First-principles data

r2SCAN meta-GGA run on ScNaF4 [No. 1] finished: calculated band gap = 6.69 eV
evGW0 run on BaSc2Se4 [Cmcm] finished: calculated band gap = 2.18 eV
r2SCAN meta-GGA run on WVNaO6 [No. 149] finished: calculated band gap = 2.23 eV
HSE06 hybrid DFT run on Mn2ZnSe3 [No. 44] finished: calculated band gap = 2.94 eV
DFT (PBE) run on CsNaLa3F11 [P1] finished: calculated band gap = 5.62 eV
HSE06 hybrid DFT run on LaPO4 [No. 88] finished: calculated band gap = 6.88 eV [observed: LaPO4 (P21/c): band gap 8.7 eV]
HSE06 hybrid DFT run on AgKF2 [No. 227] finished: calculated band gap = 3.72 eV
r²SCAN+rVV10 run on KHgC3N3 [No. 63] finished: calculated band gap = 3.41 eV
HSE06 hybrid DFT run on NO [Cmcm] finished: calculated band gap = 0.00 eV
r2SCAN meta-GGA run on NiAgLa3O6 [No. 167] finished: calculated band gap = 2.75 eV
r²SCAN+rVV10 run on As2Cl6O [No. 2] finished: calculated band gap = 2.43 eV
HSEsol run on PbBr2 [No. 225] finished: calculated band gap = 3.48 eV [observed: PbBr2 (Pnma): band gap 4.1 eV (8 K, two-photon excitation spectroscopy)]
HSE06 hybrid DFT run on NbCu2NaS4 [No. 40] finished: calculated band gap = 2.69 eV
DFT (PBE) run on Ba2Ge [No. 62] finished: calculated band gap = 0.00 eV
r2SCAN meta-GGA run on Rb2CoGaS4 [C2] finished: calculated band gap = 0.31 eV
HSE06 hybrid DFT run on WCdBa2O6 [No. 87] finished: calculated band gap = 4.63 eV
HSE06 hybrid DFT run on TiRbF4 [No. 123] finished: calculated band gap = 3.34 eV
HSE06 hybrid DFT run on HfRb2F6 [No. 87] finished: calculated band gap = 8.70 eV
HSE06 hybrid DFT run on InAsS4 [I-4] finished: calculated band gap = 3.04 eV
r²SCAN+U run on VCrCoO5 [No. 15] finished: calculated band gap = 1.62 eV
DFT (PBE) run on Hf2Ir6B7 [P-3] finished: calculated band gap = 0.00 eV
HSE06 hybrid DFT run on In2Cs2ClF5 [No. 107] finished: calculated band gap = 3.97 eV
HSE06 hybrid DFT run on BeMnSe2 [I-42d] finished: calculated band gap = 3.49 eV
r²SCAN+U+rVV10 run on Fe2Ca3O5Cl2 [No. 139] finished: calculated band gap = 2.64 eV [observed: optical gap 2.08 eV (from a direct-gap Tauc fit, at an unstated temperature, by optical absorption)]